DFT results

Crystal, Space group, System, Method, Remark, Result, measured
half-Heusler titanium nickel stannide, F-43m, -, r²SCAN, -, average volume per atom 17 Å³/atom, volume = 17.44 Å³/atom (diffraction)
monoclinic FeO (iron monoxide), C2/c, -, PBEsol+DMFT at 600 K with no U on the anions, -, "threshold energy hν for an absorption coefficient of 5 per μm (insulator, DMFT) 3.3 eV; α(633 nm) from DMFT 0.3 per μm; DMFT reflectance at 633 nm 14 %; E_g (paramagnetic, DMFT optics) 1.2 eV; α_sol (200 nm insulator film, DMFT) 11 %", -
monoclinic O7PbTi3, P21/m, -, HSE06, -, "effective mass m* of electrons along the axis of smallest mass from the HSE06 hybrid functional 1.34 m0; min[E_CB2(k) − E_CB1(k)] for k near the CBM (HSE06) 0.01 eV; assured n-type complexity factor calculated with the HSE06 hybrid functional 2.9; assured HSE06 electron DOS effective mass 5.61 m0; smallest vertical energy difference, up to 5 eV, between the electron band and the next band near the conduction band edge in HSE06 0.01 eV; HSE06 mean effective mass m* of the heavier charge carrier 3.36 m0", -
orthorhombic Hf2NTi, Cmmm, (110)-oriented surface, r²SCAN, -, surface energy per unit area 2.1 J m-2, -
AlB2-type niobium diboride, -, -, "phonons alone in PBEsol, at 300 K", -, electron MFP at 300 K 7.7 nm, -
monoclinic Al2SZr4, C2/m, -, r2SCAN+rVV10, -, bulk modulus B 121 GPa, -
monoclinic Cu2MgSSe3Si, Cm, "bands: hse06, direction: fastest, kelvin: 300, field: 100, length: 50, height: 1.2", "ensemble Monte Carlo (on r2SCAN's valleys corrected by HSE06, with an input set by hand)", with an input chosen by hand, maximum electron drift velocity 1.67 10⁷ cm/s; field E at which electron v_d reaches 90% of v_max 32 kV/cm; electron peak-velocity field 46 kV/cm; drop in electron drift velocity from its peak to its value at twice the peak field 26 %; electron drift velocity v_d at E = 100 kV/cm 1.16 10⁷ cm/s; average electron energy at 100 kV/cm 0.757 eV, -
CaMg3SiN4, I41/a, -, r2SCANh, -, magnetic moment per atom 0.0 μ_B/atom, -
rhombohedral As4CdGa4S, R3m, -, r2SCAN+rVV10, -, "lattice contribution to the thermal conductivity at 300 K, maximized over direction (Boltzmann equation, r2SCAN functional) 18.45 W/m·K", -
trigonal AuSScSe, P3m1, -, r²SCAN, -, average volume per atom 22 Å³/atom, -
Y4Pd3Ga16, P4/mmm, -, r²SCAN, -, calculated band gap 0.0 eV, -
monoclinic GaInO5Sn, P2/m, -, HSE06, -, average volume per atom 13 Å³/atom, -